DFT results

HSE06@PBE gives Mg2GaAlIn2O8 [Pm] a calculated lowest direct bandgap of 3.744 eV. Experimentally, In0.75Ga0.25P (P63mc) has a band gap of 1.6 eV (nanostructure, 10 K, photoluminescence assigned to band-to-band emission). HSE06@PBE predicts that GaIn3P4 [P-4m2] has a calculated lowest direct bandgap of 1.295 eV. HSE06 gives GaScN2 [R-3m] a calculated lowest direct bandgap of 4.253 eV. GW (G₀W₀@PBE) gives AlGaN2 [Pmn21] ((001) biaxial strain, ε = +1.6%) a calculated lowest direct bandgap of 3.902 eV. PBEsol predicts that Ta2LiKO6 [R3] ((0001) biaxial strain, ε = -1.5%) has a calculated lowest direct bandgap of 2.951 eV. RPBE predicts that MgZnSeTe [P3m1] has a calculated lowest direct bandgap of 0.597 eV. PBE+SOC predicts that ZnMgTe2 [P-4m2] has a calculated lowest direct bandgap of 1.367 eV. HSEsol predicts that Na2CrO4 [Cmcm] has a calculated lowest direct bandgap of 4.109 eV.